Simulation summary

| crystal | space group | case | theory | calculated band-gap energy [eV] | experiment |
|---|---|---|---|---|---|
| c-boron phosphide(110) surface | - | d_slab = 11.3 Å | HSE06@PBE | 1.07 | bulk BP (F-43m): band gap = 2.0 eV (300 K) |
| Al₄Ir₃ | C2/m, No. 12 | - | DFT-PBE | 0.00 | - |